Ba4B2ON4 (Cmce): calculated and measured properties

Volume
- calculated, DFT (r2SCAN): 19.2 Å³/atom
- expt.: 19.11 Å³/atom (diffraction)